Computed values

Hf1 S1 Se5 Ti1 Zr1 (space group Cm, no. 8) was studied in HSE06+D3(BJ), where its formation energy from the elements equals -1.48 eV per atom.
Within LDA, Bi2 Ge1 Te4 (space group R3̄m, no. 166) (cell parameters taken from SnBi₂Te₄) is found to have a lowest ω_opt(Γ) (< 0 if imaginary) of 16.36 cm⁻¹.
Within GW (G0W0 from r2SCAN), MgSiO₃ (magnesium metasilicate) (space group R32, no. 155) is found to have a theoretical smallest valence-to-conduction band gap at the same k-point of 8.515 eV. Experimentally, MgSiO3 (enstatite, Pbca) has a band gap of 8.8 eV (300 K, normal-incidence specular reflectance).
Al1 Co2 La1 (space group R3̄m, no. 166) was studied in rSCAN, where its DOS within ~0.2 eV of EF equals 0.657 states/eV per atom, its ⟨vF⟩ equals 3.612 10⁵ m/s, its spin polarisation of the electronic states near the Fermi level equals -9.33 % and its largest atomic spin magnetic moment equals 1.581 μB.
NaBiTi₂O₆ (sodium bismuth titanate) (space group Pmm2, no. 25) was studied in PBEsol (remark: doubtful: it relaxed to a cell whose proportions differ from the given one's by over 8%; without LO-TO splitting), where its highest-frequency Γ mode without LO–TO splitting equals 782 cm⁻¹.
Within HISS+SOC, Br6 Mg1 Sn1 (space group R3̄, no. 148) ((0001) in-plane biaxial strain of +3%) is found to have a theoretical bandgap energy of 2.68 eV.
Within HSE06+D3(BJ), ZnSiN₂ (zinc silicon nitride) (space group R3m, no. 160) ((101̄0) in-plane biaxial strain of -1%) is found to have a theoretical smallest valence-to-conduction band gap at the same k-point of 2.101 eV.
SnO₂ (tin dioxide) (space group Pbca, no. 61) ((001) in-plane biaxial strain of +1%) was studied in optPBE-vdW, where its ΔE vs. the undeformed cell equals 1.849 meV per atom and its mean in-plane normal stress in the tension-positive convention equals 2.640 GPa.
Y3Au3Ag3AlGa2 (space group Imm2) was studied in vdW-DF-C09, where its DOS within ~0.4 eV of EF equals 0.384 states/eV per atom.
Within MS0, gamma-Si3N4 (space group Fd-3m) (+1.6% uniaxial strain along [001]) is found to have an atomic volume of 8.3 Å^3/atom. Measurements on unstrained Si3N4 (P63/m) find a volume of 10.39 Å³/atom (150 K, diffraction).
Within r2SCAN+SOC, Cu2 P2 Zr1 (space group P3̄m1, no. 164) (+4.5% uniaxial deformation along [0001]) is found to have a theoretical bandgap energy of 0.00 eV.
Hf1 Se2 Ta1 Te2 (space group P3̄m1, no. 164) was studied in optB88-vdW, where its atomic volume equals 26.5 Å^3/atom.
BaAgC2 (space group P4/mmm) was studied in HSE06 (remark: doubtful), where its ⟨vF⟩ equals 2.531 10⁵ m/s.
thortveitite (Sc2Si2O7) (space group C2/m) was studied in PET-MAD-S 1.6+D3(BJ) (machine-learned potential), where its lattice thermal conductivity (κxx + κyy + κzz)/3 at room temperature equals 9.617 W m-1 K-1 and its mean κ_lat of the monoisotopic crystal at room temperature equals 9.631 W m-1 K-1. Measurements on it find a thermal conductivity of 9.3 W/(m K) (polycrystal, 295 K, steady-state thermoreflectance).
Ga1 Pt1 Sc1 Ti1 (space group P4mm, no. 99) was studied in MACE-MPA-0 (machine-learned potential), where its atomic volume equals 17.1 Å^3/atom.
C15b Laves phase MgCu₄Sn ((001) in-plane biaxial strain of -1%) was studied in HSE06, where its DOS within ~0.2 eV of EF equals 0.121 states/eV per atom, its ΔE vs. the undeformed cell equals 1.594 meV per atom and its mean in-plane normal stress in the tension-positive convention equals -1.868 GPa.
Within r2SCAN+SOC, GeNb3C3Sn (space group Pmm2) (+1% biaxial strain in the (001) plane) is found to have a DOS within ~0.2 eV of EF of 0.467 states/eV per atom.
Within PBEsol, Ba2 Ca1 O3 (space group C2/c, no. 15) (+2.4% shear deformation between [001] and [010]) is found to have a theoretical smallest valence-to-conduction band gap at the same k-point of 3.156 eV.
F4 Pb1 Sr1 (space group R3̄m, no. 166) was studied in r²SCAN, where its theoretical bandgap energy equals 5.01 eV.
Within PBEsol, Cd2 Hg1 Se5 Zn2 (space group R3m, no. 160) is found to have a formation energy from the elements of -0.51 eV per atom.
Within HISS, Ag1 Pd1 Ta1 (space group Ama2, no. 40) (remark: doubtful) is found to have a mixing energy relative to TaPd₂ and TaAg₂ in the Cmcm structure of 4.112 meV per atom.
Within vdW-DF3-opt2, Al1 Hf1 In1 Sc1 (space group I4/mmm, no. 139) is found to have an atomic volume of 20.0 Å^3/atom.
Within HSE06, Cs1 H4 In1 (space group F4̄3m, no. 216) is found to have a B0 of 7 GPa.
Ba2 Cl1 Ga1 O3 (space group P4/nmm, no. 129) was studied in GW (G0W0 from PBEsol), where its theoretical smallest valence-to-conduction band gap at the same k-point equals 3.704 eV.